DFT results

Crystal & Space group & Case & Theory & Remark & Result & measured \\
\hline
Mg-Rh-Pt-Au compound Mg₄Rh₂PtAu & No. 166 & +0.5% (0001) biaxial strain & PET-OMAD-S (machine-learned potential) & - & V/N 15.3 Å³/atom & - \\
chlorine & No. 12 & - & LDA & - & calculated E_gap 1.55 eV & - \\
W-Ta-Ni compound W₂Ta₃Ni & No. 123 & - & HSE06 & - & formation energy 0.14 eV per atom & - \\
SbNi₇O₁₂ & No. 8 & - & PBE+U & - & magnetic moment per atom 0.35 Bohr magnetons per atom & - \\
Ta6CrMo5 & Immm & +1.5% biaxial strain in the (010) plane & HSE06 & - & calculated E_gap 0.00 eV & - \\
strontium plumbate & No. 167 & - & PBEsol & - & minimum optical phonon frequency ω_min at the Γ point (imaginary modes negative) -94.32 cm-1 & - \\
Lu₆TeO₁₂ & No. 148 & - & DD-RSH-CAM & - & calculated smallest direct gap 6.056 eV & - \\
cesium osmium bromide (CsOsBr₆) & No. 166 & P = 4 GPa & HSE06 & - & magnetic moment per atom 0.38 Bohr magnetons per atom & - \\
Li₂HgSiSeTe₃ & No. 1 & - & LDA & - & calculated E_gap 0.76 eV & - \\
W-Mn-Zn compound WMn₂Zn & No. 123 & - & r²SCAN-L & - & magnetic moment per atom 0.80 Bohr magnetons per atom & - \\
Fe-Ir compound FeIr₃ & No. 221 & -0.8% strain applied along the [001] axis & PBEsol & - & V/N 13.3 Å³/atom & - \\
Zn₄O₃S & No. 121 & +0.8% strain applied along the [110] axis & r²SCAN & - & CBM effective mass 0.18 m0 & - \\
Y-Ag compound YAg & No. 63 & - & PBEsol & - & V/N 23.7 Å³/atom & YAg (Pm-3m): volume = 23.52 Å³/atom (diffraction) \\
CH₃N₃O₂Se & No. 2 & +1.6% (010) biaxial strain & HSE06+D3 & - & calculated smallest direct gap 5.235 eV & - \\
Hf₃Si₃N₈ & No. 5 & - & evGW@r²SCAN & - & calculated E_gap 3.22 eV & - \\
Zn₂Ge₃O₈ & No. 12 & - & PBEsol & - & minimum optical phonon frequency ω_min at the Γ point (imaginary modes negative) 129.4 cm-1; average electronic part of the relative permittivity 4.062; long-wavelength refractive index n∞ averaged over polarisation directions 2.015 & - \\
In₃Ga₃N₂As₄ & No. 156 & - & PBE0 & - & calculated E_gap 0.77 eV & - \\
Ta-Rh-Ni compound TaRhNi₄ & No. 216 & -1% (111) biaxial strain & PET-OMat-S (machine-learned potential) & - & strain-induced change in total energy 3.275 meV per atom; ⟨σ∥⟩ (tension positive) -4.383 GPa & - \\
Zr-Ni-Au compound Zr₂NiAu & No. 26 & - & PBEsol & - & calculated E_gap 0.00 eV & - \\
Cu₂CdSiSeS₃ & No. 1 & - & LDA & - & hole conductivity effective mass (directional harmonic mean) 0.509 m0 & - \\
rubidium sodium silver phosphide (RbNa₂Ag₃P₂) & No. 166 & - & PBEsol+D3 & - & formation energy -0.26 eV per atom & - \\
In₂SeS & No. 164 & - & LDA & without LO-TO splitting & highest-frequency Γ mode without LO–TO splitting 281 cm-1 & - \\
Ir-Ni-Cu compound Ir₃Ni₂Cu & No. 156 & - & PBEsol & - & V/N 12.7 Å³/atom & - \\
tungsten platinum selenide (WPtSe₄) & No. 12 & - & r²SCAN+rVV10 & - & calculated E_gap 0.00 eV & - \\
Fe-Co-Ga compound FeCoGa & No. 156 & - & PET-OMat-S (machine-learned potential) & - & compression modulus 164 GPa & - \\
NiAs-type niobium monosulfide & - & -3% strain applied along the [1-100] axis & PET-MAD-S 1.6 (machine-learned potential) & - & V/N 15.5 Å³/atom & unstrained NbS (P63/mmc): volume = 15.42 Å³/atom (diffraction) \\
Ga2Sb2Se3Te3 & P2/m & - & vdW-DF3-opt1 & - & near-Fermi-level density of states (DOS, window half-width ≈ 0.2 eV) 0.388 states/eV per atom & - \\
vanadium tungsten boride (VWB₄) & No. 51 & - & HSE06 & - & V/N 8.2 Å³/atom & - \\
HfZrSi₄C₆ & No. 8 & - & r²SCAN & - & V/N 12.1 Å³/atom & - \\
Zr6C & P-31m & - & PBEsol & - & V/N 20.4 Å³/atom & - \\
CaZnCdWO₆ & No. 146 & - & r²SCAN & doubtful: two programs disagree under PBEsol & photon energy at which the absorption coefficient reaches 10 μm⁻¹ 3.491 eV & - \\
lanthanum gold zinc silicide (La₂AuZnSi₂) & No. 187 & - & SevenNet-0 (machine-learned potential) & - & V/N 23.1 Å³/atom & - \\